Simulation summary

crystal, symmetry, case, theory, remark, result, measured
K4PbO4, P-1, -, GGA-PBE, -, calculated E_g^dir 1.875 eV, -
HfTi2Si3, No. 65, at 8 GPa, GGA-PBEsol, -, volume 14.3 A^3/atom, -
MoSeTe, P63mc, at 8 GPa, MS2, -, calculated E_g^dir 1.175 eV, -
Mg2AsCl, P3m1, -, r2SCAN+D3(BJ), -, G_H 12.67 GPa; Young's modulus (Voigt–Reuss–Hill average) 35.05 GPa; elastic modulus C11 88.28 GPa; elastic modulus C12 39.96 GPa; elastic modulus C13 24.03 GPa, -
ordered CrS0.5Se0.5, No. 99, -, PBE+D3(BJ), -, density of states within about 0.2 eV of the Fermi energy 0.686 states/eV per atom; average Fermi velocity 2.478 10⁵ m/s; spin polarization P close to the Fermi level 53.36 %; largest atomic spin magnetic moment 0.357 μB, -
pyrite-type platinum diantimonide, -, -, GGA-PBE, doubtful, density of states within about 0.4 eV of the Fermi energy 0.176 states/eV per atom, -
NbPI, No. 187, on the lattice of CrPI, rev-vdW-DF2, -, average nearest-neighbor distance ⟨d_NN⟩ 2.655 Å; Nb-site bond length averaged over the 6 nearest neighbours 2.655 Å, -
ordered W0.75Mo0.25Se3, No. 75, at 1 GPa, PBE+D3(BJ), -, volume change -4.434 %, -
Fe3Co3Si2, No. 160, -, r²SCAN, -, total magnetic moment per atom 1.38 μB/atom, "Fe1.5Co1.5Si (alloy, Fm-3m): saturation moment per atom = 1.405 μB (1.8 K, SQUID magnetometry)"
CdZnS2, P3m1, -2.4% biaxial strain in the (0001) plane, GGA-PBE, -, strain energy per atom 9.551 meV per atom; direction-averaged in-plane stress σ_ip (positive for tension) -2.719 GPa, -
Ga5InN6, No. 146, -, r²SCAN, -, electron effective mass 0.16 m_e, -
ordered PtS0.75Se0.75Te0.5, No. 6, -, PBE+D3(BJ), -, "unit cell dimension a 4.866 Å; b lattice parameter 3.768 Å; c-axis lattice parameter 13.06 Å; ρ 9.489 g/cm^3; average nearest-neighbor distance ⟨d_NN⟩ 2.490 Å; ∠(a, c) of the conventional cell 90.42 degrees", -
RuCo2NiSi8, Pmmm, -, LDA, -, calculated bandgap 0.00 eV, -
ordered Sn0.75Si0.25, No. 156, -, RPBE, -, volume 32.9 A^3/atom, -
Fe2PtNi, No. 47, -, GGA-PBEsol, -, total magnetic moment per atom 1.60 μB/atom, -
rock salt titanium mononitride, -, +2.4% biaxial strain in the (111) plane, LDA, -, density of states within about 0.2 eV of the Fermi energy 0.424 states/eV per atom; average Fermi velocity 6.920 10⁵ m/s, -
Li2TiWO6, No. 146, -2.4% uniaxial strain along [0001], MACE-MPA-0 (machine-learned potential), -, volume 10.4 A^3/atom, -
ordered CuInSe1.5S0.5, No. 5, +1.6% uniaxial strain along [010], SevenNet-l3i5+D3(BJ) (machine-learned potential), -, strain energy per atom 0.583 meV per atom; uniaxial tensile stress (negative in compression) 0.517 GPa, -
HfSe2 (hafnium(IV) selenide), No. 137, -, GGA-PBEsol, -, volume 22.9 A^3/atom, -
PdSi (palladium monosilicide), No. 198, -, PW91, -, density of states within about 0.2 eV of the Fermi energy 0.311 states/eV per atom, -
ordered Cd0.5Hg0.5CaS2, No. 156, -, r²SCAN, doubtful, mean electronic dielectric constant ε_∞ 5.073; polarization-averaged long-wavelength refractive index 2.252, -
GeSe (germanium monoselenide), No. 194, -, revTPSS, -, density of states within about 0.2 eV of the Fermi energy 0.143 states/eV per atom, -
ordered BeZnS0.5Te1.5, No. 8, -, GGA-PBEsol, -, "unit cell dimension a 13.11 Å; b lattice parameter 4.013 Å; c-axis lattice parameter 6.974 Å; ρ 5.174 g/cm^3; average nearest-neighbor distance ⟨d_NN⟩ 2.329 Å; ∠(a, c) of the conventional cell 99.50 degrees", -
Ti3Co3Ge2Si, No. 174, -, SCAN, -, N(E_F) 0.769 states/eV per atom, -
BaSrF4, P4/nmm, +1% biaxial strain in the (001) plane, SevenNet-0 (machine-learned potential), -, strain energy per atom 1.344 meV per atom; direction-averaged in-plane stress σ_ip (positive for tension) 1.142 GPa, -
YScGa2N4, Cm, -, GGA-PBE, -, volume 11.8 A^3/atom, -
TiWO5, No. 31, +1.5% shear strain between [010] and [100], GGA-PBE, -, strain energy per atom 0.515 meV per atom; shear stress τ 0.813 GPa, -
GePb6C7, No. 160, -, optB88-vdW, -, density of states within about 0.4 eV of the Fermi energy 0.352 states/eV per atom, -
TaHf4C2N3, No. 166, +0.8% biaxial strain in the (0001) plane, TPSS, -, density of states within about 0.2 eV of the Fermi energy 0.282 states/eV per atom, -
Y5VCu5, Cmcm, -, GGA-PBE, -, largest atomic spin magnetic moment 2.260 μB, -
Mg6SeTe5, No. 65, -, r²SCAN, doubtful, hole effective mass m_h* harmonically averaged over directions 0.366 m_e, -
PbNiCl4, No. 12, "-4.5% biaxial strain in the (100) plane, other dimensions held", GGA-PBE, -, largest atomic spin magnetic moment 1.454 μB, -